Calculated properties

## Na2SrMgBi2 (P-4m2)
HSE06 results
theoretical smallest direct gap: 0.672 eV

## scheelite SrWO4 (I41/a)
r2SCAN results
remark: without LO-TO splitting
highest zone-center phonon frequency: 933 cm⁻¹
expt.: highest zone-centre phonon 921 cm⁻¹ (room-temperature Raman scattering)

## Ga₂AlPAs₂ (I4̄m2)
LDA results
mean electron effective mass: 0.08 electron masses

## Mg₂Ru₂P (P4/mbm)
HSEsol results
density of states within about 0.2 eV of the Fermi level: 0.223 states/eV per atom

## GdHBr2 (P63/mmc)
r2SCAN+D3(BJ) results
lowest optical phonon at the zone centre (negative if imaginary): 17.00 cm⁻¹

## CuAsSe (P-3m1)
r2SCAN results
lattice constant a: 3.919 Å
lattice constant c: 9.688 Å
density: 5.604 g/cm³
mean distance to the nearest neighbour: 2.351 Å
expt.: CuAsSe (Pbcn): density 5.5 g/cm³ (single crystal, measured density)

## Ba2ScSnO6 (Fm-3m)
PET-OMAD-S (machine-learned potential) results
remark: without LO-TO splitting
highest zone-center phonon frequency: 701 cm⁻¹

## Na₂MgZnAs₂ (P4̄m2)
HSE12s results
lowest optical phonon at the zone centre (negative if imaginary): 80.01 cm⁻¹

## dicalcium cuprate (Immm), uniaxial [001] strain of +1.5%
PBEsol results
volume: 12 Å³ per atom
expt.: unstrained Ca2CuO3 (Immm): volume 12.56 Å³/atom (diffraction)

## zinc iodide (P3̄m1)
LDA results
formation energy: -0.8 eV per atom
expt.: formation enthalpy -208 kJ/mol (CdI2 type)

## Au₂In (Fd3̄m)
PET-OMat-S (machine-learned potential) results
shear modulus (Hill average): 12.50 GPa
Young's modulus (Hill average): 35.78 GPa
elastic constant C11: 91.68 GPa
elastic constant C12: 83.95 GPa
elastic constant C44: 25.94 GPa
Poisson's ratio (Hill average): 0.431

## Lu₃ScB₈ (P6/mmm)
OFR2 results
density of states within about 0.4 eV of the Fermi level: 0.279 states/eV per atom

## BeCdSSe (Pmm2)
PBEsol results
transverse speed of sound in a polycrystal: 2.482 km/s
elastic Debye temperature: 302.6 K

## PbMoF6 (R-3)
TASK results
density of states within about 0.2 eV of the Fermi level: 0.987 states/eV per atom
spin polarisation near the Fermi level: 100 %
largest spin moment on one atom: 1.862 μB

## mercury telluride (F4̄3m), ε_biax = -4.5% in the (001) plane, all other strains zero
MACE-MPA-0 (machine-learned potential) results
energy relative to the unstrained cell: 39.59 meV/atom
mean in-plane stress, positive in tension: -4.141 GPa

## Cu₅S₂SeTe₂ (R3m)
r2SCAN results
density of states within about 0.2 eV of the Fermi level: 0.740 states/eV per atom

## MgMoSe₄ (C2/c), ε_biax = +3% in the (010) plane, all other strains zero
r2SCAN+rVV10 results
mean distance to the nearest neighbour: 2.457 Å
shortest distance from Mo to its first shell of neighbours: 2.302 Å
longest distance from Mo to its first shell of neighbours: 2.803 Å

## In2Ga3P2As3 (Imm2), -2% biaxial strain in the (001) plane
PET-MAD-S 1.6 (machine-learned potential) results
energy relative to the unstrained cell: 5.780 meV/atom
mean in-plane stress, positive in tension: -2.013 GPa

## Ca6SnS8 (Fm-3m)
PBEsol results
formation energy: -1.9 eV per atom

## YLuH₄ (P4/mmm), superlattice with 1/1 periodicity
r2SCAN results
resistivity from phonons at 300 K (in the basal plane): 16.10 μΩ cm
resistivity from phonons at 300 K (along c): 15.81 μΩ cm
electron-phonon coupling constant λ: 0.325
electrons' mean free path at 300 K: 9.543 nm

## AgCuBi (I4mm)
HSE06 results
remark: doubtful: differences from other cells or methods may come from unequal k-meshes, smearings or other settings
lowest optical phonon at the zone centre (negative if imaginary): 51.52 cm⁻¹

## Ba₂LaNbO₆ (I4/m), uniaxial [100] strain of +1.6%
HSE06 results
lowest optical phonon at the zone centre (negative if imaginary): -69.04 cm⁻¹

## HgZn3Se3Te (Pmm2)
HSE06 results
volume: 26 Å³ per atom

## HfSc3Ta4Ga4 (I4mm), -4.5% uniaxial strain along [100]
r2SCAN+D3(BJ)-ATM results
density of states within about 0.4 eV of the Fermi level: 0.676 states/eV per atom
uniaxial stress, positive in tension: -13.44 GPa

## Ni₄BP (P4/mmm)
PBEsol results
density of states within about 0.2 eV of the Fermi level: 0.484 states/eV per atom
shear modulus (Hill average): 72.18 GPa
Young's modulus (Hill average): 195.8 GPa
elastic constant C11: 308.6 GPa
elastic constant C12: 188.7 GPa
elastic constant C13: 186.9 GPa

## V₄GaGeC₂ (P6̄m2)
AM05 results
density of states within about 0.2 eV of the Fermi level: 0.551 states/eV per atom

## Hf2GaN (R3m), at 7.5 GPa
OFR2 results
density of states within about 0.2 eV of the Fermi level: 0.326 states/eV per atom
mean Fermi velocity: 5.364 10⁵ m/s

## MgYZn₂Pb (I4̄m2)
PET-OMat-S (machine-learned potential) results
elastic constant C44: 23.78 GPa
Poisson's ratio (Hill average): 0.316
longitudinal speed of sound in a polycrystal: 3.551 km/s
transverse speed of sound in a polycrystal: 1.841 km/s
elastic Debye temperature: 218.3 K

## LiNbO3-type MgTiO3 (R3c)
rigid-ion Morse (force field) results
volume: 10 Å³ per atom
expt.: MgTiO3 (R-3): volume 10.25 Å³/atom (diffraction)

## SnPtS₂Se₂ (P3̄m1), biaxially strained by -2% in the (0001) plane
vdW-DF-cx results
theoretical band gap: 0.3 eV

## LiTaSe₃ (R3c)
HISS results
remark: doubtful: the cells may differ in a second way, such as a distortion that only some of them made, so their differences needn't come from the stated change
theoretical smallest direct gap: 1.665 eV

## LaAu3Cu2 (P6/mmm)
PBEsol results
lowest optical phonon at the zone centre (negative if imaginary): 34.44 cm⁻¹
resistivity from phonons at 300 K (along c): 14.02 μΩ cm
electrons' mean free path at 300 K: 4.778 nm